[HSE06@PBE] CdZnS2 (space group R3m), (11-20) surface, 3.9 Å film: computed direct gap E_g,dir = 3.438 eV
[r²SCAN] ordered Si0.5Ge0.5(100) (space group Pnma, #62), 9.8 Å film, hydrogen-capped: computed direct gap E_g,dir = 0.914 eV
[PBEsol+D3] ordered InSe0.5S0.5 (space group P-3m1, #164): computed direct gap E_g,dir = 0.417 eV
[HSE06] GaPO4 (space group I-4), (100) surface, 4.9 Å film: computed direct gap E_g,dir = 4.883 eV [measured: bulk GaPO4 (P3121): band gap = 7.1 eV]
[HSEsol] rock-salt NaI(110), 9.0 Å film: computed direct gap E_g,dir = 4.252 eV [measured: bulk NaI (rock salt, Fm-3m): band gap = 5.9 eV (mostly low-temperature values)]
[PBE0@PBE] Zn2Cd2Se3Te(010) (space group Cm, #8), 8.4 Å film: computed direct gap E_g,dir = 3.141 eV
[HSE06@PBE] ordered In0.5Al0.5P(100) (space group P-4m2, #115), 14.0 Å film: computed direct gap E_g,dir = 2.186 eV [measured: In0.5Al0.5P (alloy, F-43m): smallest direct gap = 2.61 eV (film, 6e+17 carriers per cm³, p-type cladding layer in laser structure, photoreflectance)]
[LDA] WO2 (space group P6_3/mmc, #194), atomically thin sheet, 4 layers: computed direct gap E_g,dir = 1.550 eV
[SCAN] rock-salt TlI(001), 10.7 Å film: computed direct gap E_g,dir = 2.714 eV [measured: bulk TlI (Cmcm): band gap = 2.8 eV]
[HSE06+D3(BJ)] α-quartz SiO2(0001) (space group P3_121, #152), 12.7 Å film: computed direct gap E_g,dir = 5.608 eV [measured: bulk SiO2 (P42/mnm): optical gap = 8.75 eV (single crystal, 290 K, optical absorption threshold)]
[HSE06@PBE] Ge2SiN4(010) (space group P2_1/m, #11), 4.6 Å film: computed direct gap E_g,dir = 1.667 eV
[r²SCAN+D3(BJ)] ordered GaTe0.5Se0.5 (space group P3m1, #156), atomically thin sheet, 4 layers: computed direct gap E_g,dir = 0.656 eV [measured: GaTe0.5Se0.5 (alloy, monoclinic, C2/m): band gap = 1.8 eV (nanostructure, photoluminescence)]
[HSEsol] ordered Si0.5Ge0.5O2 (space group P2_1, #4): computed direct gap E_g,dir = 6.358 eV
[LDA (VWN)] BN (space group Fmm2, #42), atomically thin sheet, 4 layers: computed direct gap E_g,dir = 3.916 eV [measured: BN (hexagonal (h-BN), P63/mmc): smallest direct gap = 6.45 eV (film, doped, 300 K, photocurrent excitation spectroscopy)]
[PBE0@PBE] ordered Mo0.5W0.5Te2 (space group C2/m, #12), atomically thin sheet, 4 layers: computed direct gap E_g,dir = 2.008 eV
[LDA] BiSbS3 (space group P21/m), sheet, 2 layers: computed direct gap E_g,dir = 0.609 eV
[LDA] GeBiSbTe4 (space group R3m), sheet, 2 layers (remark: doubtful: the gap is so narrow that the bands may be crossed or inverted): computed direct gap E_g,dir = 0.056 eV [measured: bulk GeBiSbTe4 (trigonal, R-3m): band gap = 0.2 eV]
[r²SCAN+D3(BJ)] Ga5InTe6 (space group Cm, #8): computed direct gap E_g,dir = 1.285 eV
[PBEsol] In3PAsSb (space group P3m1), (11-20) surface, 6.5 Å film: computed direct gap E_g,dir = 0.557 eV
[PBE+D3] AlPO4 (space group P2_1, #4): computed direct gap E_g,dir = 5.418 eV
[HSE06@PBE] AlN(110) (space group F-43m, #216), 6.2 Å film: computed direct gap E_g,dir = 4.000 eV [measured: AlN (F-43m): smallest direct gap = 5.93 eV (film, spectroscopic ellipsometry)]
[LDA] baddeleyite-type NbNO(001) (space group P2_1/c, #14), 10.2 Å film: computed direct gap E_g,dir = 1.545 eV [measured: NbNO (P21/c): optical gap = 2.1 eV (at an unstated temperature, on a film)]
[r²SCAN+D3(BJ)] BiSbSeTe2 (space group C2/m, #12), atomically thin sheet, 2 layers: computed direct gap E_g,dir = 0.744 eV
[HSE06@PBE] ordered Ga0.2Al0.8P (space group Imm2, #44): computed direct gap E_g,dir = 2.338 eV